First-principles data

orthorhombic Si4CSn3 [Pmm2], -2% biaxial strain in the (001) plane / PBEsol / mean atomic volume: 21.1 Å³ per atom
CaCu5-type Co5Y / PBEsol / mean atomic volume: 13.2 Å³ per atom [lab value: volume = 14.06 Å³/atom (diffraction)]